Within LDA, Ni4SiGe3 (space group No. 11) is found to have a mean atomic volume of 12.5 Å³ per atom.

CsO3Cl (space group P21/m) was studied in LDA (remark: doubtful), where its harmonic average of the effective mass of holes over crystal directions equals 3.662 mₑ.

Within r2SCAN, TaNbO5 (space group Cmmm) is found to have a formation energy per atom of -2.82 eV per atom.

Within PBE, high cristobalite (silica) (+1.2% uniaxial deformation along [001]) is found to have a strain energy of 0.632 meV per atom and a uniaxial stress σ (positive in tension) of 0.999 GPa.

Within HSE06@PBE, W4S3Se5 (space group No. 8) ((100) plane strained biaxially by +0.75%) is found to have a calculated band gap of 1.22 eV.

A 2D form of cobalt bromide (cell parameters taken from CoCl2) was studied in r2SCAN, where its calculated band gap equals 1.05 eV.

hcp Au (space group P63/mmc) (+1% biaxial strain in the (11-20) plane) was studied in optB88-vdW, where its lowest ω_opt(Γ) (< 0 if imaginary) equals 33.66 cm-1.

Al2PAs (space group No. 160) was studied in LDA, where its mean atomic volume equals 21.2 Å³ per atom.

Within PBE+D3(BJ), Sn2Re2S7Se (space group No. 156) ((0001) plane strained biaxially by -1%) is found to have an εzz (z normal to the (0001) plane) of 0.356 %.

Within AM05, a 2D form of TaNbS2Se2 is found to have a work function of 4.91 eV.

Within r2SCAN, Ag2LiScCl6 (space group Fm-3m) (at 1.5 GPa) is found to have a mean atomic volume of 22.1 Å³ per atom.

wurtzite mercury sulfide (initially wurtzite) was studied in Stillinger-Weber (force field), where its mean atomic volume equals 25.1 Å³ per atom. When HgS (F-43m) is measured, the volume is 25.05 Å³/atom (diffraction).

Within PBE, Lu2Cu9Cr3As7 (space group No. 6) is found to have a mean atomic volume of 15.5 Å³ per atom.

AsTaF8 (space group No. 65) was studied in PET-MAD-S 1.6+D3(BJ) (machine-learned potential), where its formation energy per atom equals -2.75 eV per atom.

IrCuAl (space group C2/m) was studied in PET-MAD-S 1.6 (machine-learned potential) (remark: without LO-TO splitting), where its highest-frequency Γ mode without LO–TO splitting equals 349 cm-1.

Within r2SCAN, Si5C (space group No. 119) (-2% uniaxial deformation along [001]) is found to have a mean atomic volume of 16.3 Å³ per atom.